DFT results

## α-B2O3 (space group P3121), -3% uniaxial strain along [0001]
r²SCAN results
cell volume per atom: 9 Å3/atom
experiment: unstrained B2O3 (P3121): volume 9.05 Å³/atom (diffraction)

## KRbBrI (space group P4/mmm, #123), biaxially strained by +1.6% in the (110) plane
GGA-PBEsol results
cell volume per atom: 43 Å3/atom

## ordered BaSn0.75Ge2.25 (space group Cm, #8), +0.8% [001] uniaxial strain
GGA-PBEsol results
cell volume per atom: 25 Å3/atom

## rock-salt InN, biaxially strained by -1.6% in the (001) plane
WC results
cell volume per atom: 13 Å3/atom
experiment: unstrained InN (P63mc): volume 15.39 Å³/atom (diffraction)

## BiSbS4 (space group P1)
r2SCAN+D3(BJ) results
cell volume per atom: 24 Å3/atom

## ordered Mg0.125Zn0.875O (space group Cm, #8), biaxially strained by -0.8% in the (100) plane
GGA-PBEsol results
cell volume per atom: 12 Å3/atom

## HgPbCdMgSe4 (space group I-4, #82), at a pressure of 1.5 GPa
HSE results
cell volume per atom: 30 Å3/atom

## Al5Ga3P7As (space group R3m, #160), biaxially strained by -1.5% in the (0001) plane
r²SCAN results
cell volume per atom: 20 Å3/atom

## Al2Ga5As5Sb2 (space group R3m, #160), +1.5% [0001] uniaxial strain
r²SCAN results
cell volume per atom: 25 Å3/atom

## Hf2MnAu9 (space group P4/mmm)
optPBE-vdW results
cell volume per atom: 19 Å3/atom

## Ni2PtMn (space group P4/mmm, #123)
DFT-LDA results
cell volume per atom: 12 Å3/atom

## Fe5Ge2 (space group Ibam, #72), biaxially strained by +2% in the (001) plane
SevenNet-0 (machine-learned potential) results
cell volume per atom: 13 Å3/atom

## NiAuS2 (space group P2/c, #13)
HSE results
cell volume per atom: 17 Å3/atom

## PtNi2Zr5 (space group P-4m2, #115)
EAM (force field) results
cell volume per atom: 19 Å3/atom

## LaYMgAl (space group P4mm)
r2SCAN-L results
remark: doubtful: the cell isn't fully relaxed
cell volume per atom: 27 Å3/atom

## W4Ti (space group I4/m, #87)
EAM (force field) results
cell volume per atom: 16 Å3/atom